Simulation summary

Crystal, Symmetry, System, Functional, V/N [Å^3/atom], experiment
HgAs2, Pna21, -, PET-OMat-S (machine-learned potential), 29, -
MgAl2TiO6, "R3, rhombohedral", -, MACE-MPA-0 (machine-learned potential), 10, -
palladium selenite (PdSeO3), "P21/m, monoclinic", "(001) biaxial strain, ε = -2.4%", rVV10, 15, "unstrained PdSeO3 (P21/m): volume = 15.14 Å³/atom (193 K, diffraction)"
HfTi2S6, "P-31m, trigonal", "(0001) biaxial strain, ε = -1.5%", HSE06+D3(BJ), 19, -